DFT results

MACE-MPA-0 (machine-learned potential) predicts that CdB2ZrO6 (R-3) has a C44 of 44.23 GPa.

As measured, Ru (P63/mmc) has a longitudinal speed of sound of 6530 m/s, or 6.53 km/s and a transverse speed of sound of 3.93 km/s (single crystal, 295 K). As measured, Ru (hcp, P63/mmc) has a Poisson's ratio of 0.25 (298 K, annealed). As measured, Ru (hexagonal, P63/mmc) has a Debye temperature of 600 K. DFT-r2SCAN predicts that ruthenium metal (Fm-3m) has a C44 of 267.9 GPa, a Poisson's ratio (Hill) of 0.247, an isotropic aggregate V_P of 6.977 km s⁻¹, a polycrystalline shear wave velocity of 4.042 km s⁻¹ and a Debye characteristic temperature from elastic data of 560.2 K.

MACE-MPA-0 (machine-learned potential) predicts that Cu6InSn (P4/mmm) has a C44 of 49.49 GPa.

Measurements on Ta (Im-3m) find a C44 of 82 GPa (bcc), a Poisson's ratio of 0.35 (annealed), a longitudinal speed of sound of 4100 m/s (bcc), a transverse speed of sound of 2036 m/s (293 K) and a Debye temperature of 250 K (calorimetric, low-temperature limit). WC predicts that bcc tantalum metal has a C44 of 78.68 GPa, a Poisson's ratio (Hill) of 0.349, an isotropic aggregate V_P of 4.226 km s⁻¹, a polycrystalline shear wave velocity of 2.037 km s⁻¹ and a Debye characteristic temperature from elastic data of 261.5 K.

Measurements on MgSiN2 (Pna21) find a Poisson's ratio of 0.246 (powder), a longitudinal speed of sound of 10.33 km/s (polycrystal), a transverse speed of sound of 5.99 km/s (polycrystal) and a Debye temperature of 900 K (polycrystal, from elastic constants). SevenNet-l3i5 (machine-learned potential) predicts that chalcopyrite magnesium silicon nitride has a C44 of 164.5 GPa, a Poisson's ratio (Hill) of 0.266, an isotropic aggregate V_P of 9.970 km s⁻¹, a polycrystalline shear wave velocity of 5.630 km s⁻¹ and a Debye characteristic temperature from elastic data of 843.3 K.

MACE-MPA-0 (machine-learned potential) gives Li2Pd3SSe8 (R-3m) a C44 of 6.29 GPa.

MACE-MPA-0 (machine-learned potential) gives FeCu (I41/amd) a C44 of 89.70 GPa, a Poisson's ratio (Hill) of 0.336, an isotropic aggregate V_P of 5.195 km s⁻¹, a polycrystalline shear wave velocity of 2.585 km s⁻¹ and a Debye characteristic temperature from elastic data of 377.9 K.

MACE-MPA-0 (machine-learned potential) predicts that ordered In0.6Al0.4P (R3m) has a C44 of 29.39 GPa, a Poisson's ratio (Hill) of 0.311, an empirically estimated Vickers hardness of 5.237 GPa, an isotropic aggregate V_P of 5.760 km s⁻¹, a polycrystalline shear wave velocity of 3.018 km s⁻¹ and a Debye characteristic temperature from elastic data of 347.8 K.

PET-OMat-S (machine-learned potential) gives ZrCrCSi (R3m) a C44 of 27.78 GPa, a Poisson's ratio (Hill) of 0.369, an isotropic aggregate V_P of 5.992 km s⁻¹, a polycrystalline shear wave velocity of 2.730 km s⁻¹ and a Debye characteristic temperature from elastic data of 384.3 K.

MACE-MPA-0 (machine-learned potential) gives Co2NiCu3 (P-3m1) a C44 of 50.20 GPa, a Poisson's ratio (Hill) of 0.317, an isotropic aggregate V_P of 5.224 km s⁻¹, a polycrystalline shear wave velocity of 2.705 km s⁻¹ and a Debye characteristic temperature from elastic data of 400.7 K.

DFT-PBE gives LaYOsMg (F-43m) a C44 of 15.64 GPa, a Poisson's ratio (Hill) of 0.387, an isotropic aggregate V_P of 3.596 km s⁻¹, a polycrystalline shear wave velocity of 1.545 km s⁻¹ and a Debye characteristic temperature from elastic data of 179.7 K.

PET-OMat-S (machine-learned potential) predicts that InGa2BAs4 (P3m1) has a C44 of 29.88 GPa, a Poisson's ratio (Hill) of 0.279, an empirically estimated Vickers hardness of 4.967 GPa, an isotropic aggregate V_P of 4.555 km s⁻¹, a polycrystalline shear wave velocity of 2.520 km s⁻¹ and a Debye characteristic temperature from elastic data of 295.5 K.